DFT results

Compound  Symmetry  Method  Bulk modulus [GPa]  observed
SrGeBr  R-3m, rhombohedral  PET-MAD-S 1.6 (machine-learned potential)  19  -
OsSrCs2O6  Fm-3m, cubic  PBEsol  77  -
PdAuIn  Imma  PBEsol  112  -
WC-type tungsten mononitride  -  PBEsol  407  bulk modulus = 383 GPa
OsMgO4  P2/c, monoclinic  PBEsol  142  -
Mo4Nb3Ta  Pmmm, orthorhombic  HISS  247  -
Al3Au4Hf  P4/mmm, tetragonal  PET-OMat-S (machine-learned potential)  122  -
Ta6C5  C2/m, monoclinic  PBEsol  289  -